DFT results

LDA run on Nb4C3N (No. 221) (remark: doubtful) finished: density of states within about 0.2 eV of the Fermi energy = 0.367 states/eV per atom
r2SCAN run on BaSrTi2O6 (I4mm) finished: calculated Eg = 2.2 eV [observed: Ba0.5Sr0.5TiO3 (alloy, Pm-3m): optical gap 3.96 eV (film)]
r2SCAN run on CsO3Cl (Pnma), +3.6% biaxial strain in the (001) plane finished: CBM effective mass = 1.95 m_0
PBEsol run on Ru3Ga (Fm-3m) finished: cell parameter a = 6.024 angstrom, mass density = 11.33 g/cm3, mean nearest-neighbour (NN) spacing = 2.609 angstrom
PBEsol run on ordered Ge0.25Si0.75 (No. 187) (remark: without LO-TO splitting) finished: highest Γ-point phonon frequency = 491 1/cm [observed: Ge0.25Si0.75 (diamond-type random alloy, Fd-3m): highest zone-centre phonon 502 cm⁻¹ (film, 300 K, Raman scattering)]
AM05 run on CrB-type CaSi (Cmcm), -2% uniaxial strain along [010] finished: density of states within about 0.2 eV of the Fermi energy = 0.439 states/eV per atom, mean Fermi velocity ⟨vF⟩ = 3.548 10⁵ m/s
SCAN run on ordered InTe0.5Se0.5, free-standing 2D crystal finished: ionization potential = 5.4 eV
PBEsol run on In2AlSb2As (No. 156), +2.4% equibiaxial strain in (0001), other strain components zero finished: lowest Γ-point phonon frequency excluding acoustic modes (imaginary reported as negative) = 33.90 1/cm